First-principles data

crystal	symmetry	system	functional	remark	highest phonon wavenumber at q = 0 (without LO–TO splitting) [cm-1]	measured
tetragonal dicobalt boride	I4/mcm	biaxial ε_∥ = +1.6%, (001) plane	HSE06 hybrid DFT	without LO-TO splitting	925	-
rhombohedral ordered PbSe0.5Te0.5	R-3m	biaxial ε_∥ = -3%, (0001) plane	DFT (PBEsol)	without LO-TO splitting	146	-
cubic PdGaSn	F-43m	-	PET-OMAD-S (machine-learned potential)	without LO-TO splitting	166	-
Ag2TeS	Cmc21	-	r2SCAN meta-GGA	without LO-TO splitting	275	-
Au3Cu	Pm-3m	-3% uniaxial strain along [111]	EAM (force field)	without LO-TO splitting	187	-
TaWMoP3	R3	-	PET-OMat-S (machine-learned potential)	without LO-TO splitting	393	-
hexagonal ordered Si0.5Ge0.5	P-6m2	[0001], [11-20] shear strain component = +2.4%	PET-OMat-S (machine-learned potential)	without LO-TO splitting	448	Si0.5Ge0.5 (diamond-type random alloy, Fd-3m): highest zone-centre phonon 490 cm⁻¹ (film, 300 K, Raman scattering)
monoclinic Sc7InO12	Pm	-	r2SCAN meta-GGA	without LO-TO splitting	676	-
orthorhombic Na4InI5	Immm	constrained to the Na4AgI5 lattice	PET-MAD-S 1.6 (machine-learned potential)	without LO-TO splitting	172	-
rhombohedral LiCNS	R3m	-	r2SCAN meta-GGA	without LO-TO splitting	2211	-
cubic Ca6Si2O	Fm-3m	-	HSE06 hybrid DFT	without LO-TO splitting	365	-
Sc3N2	P-3m1	+1% biaxial strain in the (0001) plane	r2SCAN meta-GGA	without LO-TO splitting	530	-
FrCsAgTlCl6	F-43m	-	DFT (PBEsol)	without LO-TO splitting	225	-
monoclinic Hg2Pd3	C2/m	constrained to the Hg2Ag3 lattice	r2SCAN meta-GGA	without LO-TO splitting	123	-
trigonal TaNb3V2C3	P3m1	-	DFT (PBEsol)	without LO-TO splitting	672	-
orthorhombic Y2RuNiZn	Imm2	biaxial ε_∥ = -1%, (001) plane	DFT (PBEsol)	without LO-TO splitting	216	-
hexagonal Zr2AlC	P6_3/mmc	constrained to the Nb2AlC lattice	DFT (PBEsol)	without LO-TO splitting	672	-
MgAl2TiO6	R3	-3.6% uniaxial strain along [0001], other dimensions held	DFT (PBEsol)	without LO-TO splitting	739	-
trigonal RbLiSnCl6	P312	biaxial ε_∥ = +1.6%, (0001) plane	DFT (PBEsol)	without LO-TO splitting	310	-
rhombohedral TiCrC2	R3m	-	r2SCAN meta-GGA	without LO-TO splitting	715	-
orthorhombic Mg2AuGa3	Pmm2	-	DFT (PBEsol)	without LO-TO splitting	237	-
trigonal Zr3V2NbN6	P3m1	-	DFT (PBEsol)	without LO-TO splitting	571	-
PtCdAg2	P-6m2	-	SevenNet-0 (machine-learned potential)	without LO-TO splitting	141	-
orthorhombic YRhC2	Amm2	+2% uniaxial deformation along [010]	DFT (PBEsol)	without LO-TO splitting	1383	-